Simulation summary

Experimentally, TiO2 (I41/amd) has a volume of 11.36 Å³/atom (diffraction).
Task: estimate the DFT-r2SCAN result for anatase TiO2 (I41/amd).
Answer: mean atomic volume 11 Å³ per atom

Measurements on BN (F-43m) at ambient pressure find a volume of 5.91 Å³/atom (diffraction).
Q: What does PET-MAD-S 1.6 (machine-learned potential) give for wurtzite boron nitride (pressure: 6 GPa)?
A: The mean atomic volume is 6 Å³ per atom.